{"formula": "Ag-Ga compound AgGa7", "sg": "Fm-3m", "case": "neutral Ag on the Ga site (next to 2 Ag and 10 Ga), 32-atom simulation cell", "xc": "SOGGA", "remark": "doubtful", "density of states N(E) averaged over approximately EF ± 0.4 eV [states/eV per atom]": 0.358}
{"formula": "La6NOSn2", "sg": "Fm-3m", "case": "C at the O position, 1 of 4 replaced", "xc": "DFT (LDA)", "remark": "doubtful: it includes the strain energy of another functional's geometry", "substitution energy E_sub [eV]": 6.47}
{"formula": "indium telluride (In3Te4)", "sg": "R-3m", "case": "Sb at the In position (site 1 of 2), 1 of 12 replaced", "xc": "MACE-MPA-0 (machine-learned potential)", "remark": "doubtful: it includes the strain energy of another functional's geometry", "substitution energy E_sub [eV]": 0.51}
{"formula": "Hf-Ru-Zn compound Hf2RuZn", "sg": "P4/mmm", "xc": "PET-MAD-S 1.6 (machine-learned potential)", "bulk modulus B [GPa]": 137}
{"formula": "Fe-Co-Pd-Pt compound Fe5CoPd2Pt2", "sg": "Pmm2", "xc": "DFT-r2SCAN", "V/N [A^3/atom]": 13.4}
{"formula": "yttrium scandium phosphide (Y4ScP5)", "sg": "I4/m", "case": "neutral Y self-interstitial, 30-atom cell, μi = μi(pure element)", "xc": "PET-OMat-S (machine-learned potential)", "E_form [eV]": 2.44}
{"formula": "Ti2NiAl", "sg": "I4/mmm", "xc": "optPBE-vdW", "remark": "doubtful: it includes the strain energy of another functional's geometry", "enthalpy of formation [eV per atom]": -0.43}
{"formula": "Cd3S3Te4Zn4", "sg": "R3m", "case": "Bi at the S position (site 2 of 3), 1 of 9 replaced", "xc": "PET-OMat-S (machine-learned potential)", "substitution energy E_sub [eV]": 2.32}
{"formula": "Ni-Sn-Bi compound Ni3Sn2Bi", "sg": "Cmcm", "xc": "TM", "remark": "doubtful: it includes the strain energy of another functional's geometry", "enthalpy of formation [eV per atom]": -0.24}
{"formula": "yttrium scandium zirconium nitride (Y2ScZr3N6)", "sg": "C2/m", "case": "(0 1 0) face, 14.7 Å thick film", "xc": "DFT-r2SCAN", "E_surf [J m⁻²]": 2.51}
{"formula": "Pb3SSeTe", "sg": "C2/m", "case": "(100) surface, 13.0 Å film", "xc": "DFT-HSE06", "average nearest-neighbour interatomic distance [Å]": 2.884, "film thickness t from the outermost nuclear positions [Å]": 11.87, "separation of the closest pair of atoms [Å]": 2.740}
{"formula": "Cu2VS4", "sg": "P-42m", "xc": "DFT (LDA)", "remark": "without LO-TO splitting", "highest phonon wavenumber at q = 0 (without LO–TO splitting) [cm^-1]": 479}
{"formula": "TiSnPt2S8", "sg": "P2/m", "case": "Rh substituting for Pt (site 1 of 2), 1 in 4", "xc": "DFT-HSE06", "remark": "doubtful: it includes the strain energy of another functional's geometry", "substitution energy E_sub [eV]": 0.51}
{"formula": "In4Pd11Si", "sg": "C2", "case": "dopants far apart", "xc": "HSE12s", "density of states N(E) averaged over approximately EF ± 0.4 eV [states/eV per atom]": 0.274}
{"formula": "Au-In-Sn compound Au2In6Sn", "sg": "P-3m1", "case": "(10-10) face, 4.0 Å thick film", "xc": "DFT-HSE06", "remark": "doubtful", "density of states N(E) averaged over approximately EF ± 0.2 eV [states/eV per atom]": 0.445}
{"formula": "Br2O2Pb4S", "sg": "C2/m", "case": "(0 1 0) face, 4.1 Å thick film", "xc": "DFT-r2SCAN", "calculated band gap Eg [eV]": 2.60}
{"formula": "Sr-Pd-In-Sn compound SrPd2InSn", "sg": "P4/nmm", "case": "(1 0 0) face, 9.3 Å thick film", "xc": "DFT-HSE06", "calculated band gap Eg [eV]": 0.00}
{"formula": "Cd5HgSeTe5", "sg": "P3m1", "case": "neutral Cd vacancy (site 5 of 5), 36-atom cell, from the pure elements", "xc": "MACE-MPA-0 (machine-learned potential)", "E_form [eV]": 1.89}
{"formula": "Ga3Al5As6Sb2", "sg": "Cm", "case": "Si substituting for Sb (next to 3 Al and 1 Ga), 1 in 6", "xc": "DFT-r2SCAN", "remark": "doubtful", "calculated largest Eg near the Fermi energy [eV]": 0.307}
{"formula": "BHf4N2", "sg": "Cmcm", "case": "S at the N position, 1 of 12 replaced", "xc": "DFT-PBEsol", "density of states N(E) averaged over approximately EF ± 0.4 eV [states/eV per atom]": 0.379}
{"formula": "Au-Cu compound AuCu2", "sg": "P63/mmc", "xc": "BEEF-vdW", "density of states N(E) averaged over approximately EF ± 0.4 eV [states/eV per atom]": 0.304}
{"formula": "triclinic copper tungstate", "xc": "DFT-HSE06", "remark": "not the ground state", "calculated largest Eg near the Fermi energy [eV]": 2.928, "calculated gap between the highest occupied and lowest unoccupied levels [eV]": 2.928, "maximum local spin moment [μ_B]": 0.781, "experiment": "band gap 2.3 eV (triclinic, wolframite-related, 300 K, optical absorption), ordered moment 0.67 μB (for Cu)"}
{"formula": "Ti-Rh-Cu-Al compound TiRhCuAl", "sg": "F-43m", "case": "neutral vacancy on the Ti sublattice, 32-atom simulation cell", "xc": "r2SCAN+D3(BJ)", "density of states N(E) averaged over approximately EF ± 0.4 eV [states/eV per atom]": 0.657}
{"formula": "NbSnS3Se", "sg": "P3m1", "case": "N substituting for S (site 6 of 6), 1 in 18", "xc": "rVV10", "density of states N(E) averaged over approximately EF ± 0.4 eV [states/eV per atom]": 0.387}